ordered Si₀.₅Ge₀.₅ in Pmma, no. 51, biaxial ε∥ = +1.2%, (100) plane | GW (G0W0 from PBE) | calculated smallest direct gap 0.994 eV
Si₃N₄ (silicon nitride) in P6₃/m, no. 176, P = 20 GPa, initial space group P63/m | r2SCAN | calculated smallest direct gap 5.389 eV; vs experiment: Si3N4 (c (cubic), Fd-3m) at ambient pressure: band gap = 4.8 eV
wurtzite aluminum arsenide, shear strain of +3% between the [0001] and [11-20] directions | PBEsol (remark: without LO-TO splitting) | highest zone-center phonon 357 cm⁻¹; vs experiment: unstrained AlAs (zinc blende, F-43m): highest zone-centre phonon = 363 cm⁻¹ (Raman)
Ti2MoWFe8 in P3m1 | PBEsol (remark: doubtful) | volume 12 Å³ per atom